Computed values

Sn3ZnCs2Se8 (No. 19), at the r2SCAN+rVV10 geometry; PBE0 (remark: it relaxed far from the starting structure); calculated VBM–CBM gap: 2.67 eV [observed: band gap 2.12 eV (orthorhombic)]
Hg3Se2Br2 (No. 12); DFT (r2SCAN); lattice parameter a: 17.921 Å; unit-cell edge length c: 9.902 Å [observed: a = 17.529, b = 9.408, c = 9.775 Å (on the paper's own axes)]
chalcopyrite AgAlSe2 (I-42d); optB86b-vdW; calculated VBM–CBM gap: 1.11 eV [observed: band gap 2.55 eV (chalcopyrite)]
mercury chromium sulfide (No. 227); r²SCAN+D4; E_f: -0.89 eV/atom
inverse Heusler CoFe2Si (No. 216); DFT (LDA); magnetic moment per atom: 1.17 μ_B/atom [observed: saturation moment per atom 1.22 μB (polycrystal, 5 K, SQUID magnetometry at 5 T)]
α-silver orthovanadate; MS2; E_f: -1.08 eV/atom
AuTeI (P21/c); hybrid DFT (HSE06); calculated VBM–CBM gap: 1.65 eV [observed: optical gap 0.9 eV (approximate value, spectral reflectance)]
Al20V2La (No. 227); r²SCAN+D3; sound velocity, longitudinal: 7.50 km/s; transverse acoustic velocity: 4.49 km/s; θ_Debye: 583 K [observed: Debye temperature 430 K (CeCr2Al20-type cubic, powder, calorimetric, heat capacity)]
orthorhombic silicon phosphide, at the r2SCAN+rVV10 geometry; B3LYP (remark: it relaxed far from the starting structure); calculated minimum direct band gap: 2.56 eV [observed: band gap 1.71 eV]
calcite-type ferric borate; rVV10; lattice parameter a: 4.671 Å; unit-cell edge length c: 14.607 Å [observed: a = 4.628, c = 14.488 Å (calcite type, 298 K, X-ray powder diffraction)]
antifluorite sodium selenide; vdW-DF2; volume: 27.2 Å3/atom [observed: volume 26.31 Å³/atom (diffraction)]
B2 MgY (No. 221); B3LYP; isotropic shear modulus: 23.8 GPa; orientation-averaged Young's modulus: 60.3 GPa; Poisson's ratio of a randomly oriented polycrystal: 0.267; single-crystal elastic constant C11: 57.6 GPa; single-crystal elastic constant C12: 35.8 GPa; single-crystal elastic constant C13: 35.8 GPa [observed: shear modulus 26.8 GPa (Voigt average from measured stiffnesses), C11 53.3 GPa, C12 36.4 GPa]
Na3Li(SO4)2·6H2O (R3c); DFT (LDA); calculated VBM–CBM gap: 5.54 eV
tetragonal strontium dicarbide; rVV10; calculated minimum direct band gap: 2.41 eV
HgTlCl3 (No. 62), at the r2SCAN+rVV10 geometry; QSGW; calculated VBM–CBM gap: 5.07 eV [observed: band gap 2.74 eV (single crystal, 292 K, optical absorption edge)]
B2 cesium chloride; revPBE; calculated VBM–CBM gap: 4.88 eV [observed: band gap 8.3 eV]